DFT results

1. Tl4V2O7 (P-3m1): PBE+U cell volume per atom 19.6 Å3/atom; vs measured: volume = 18.17 Å³/atom (293 K, diffraction)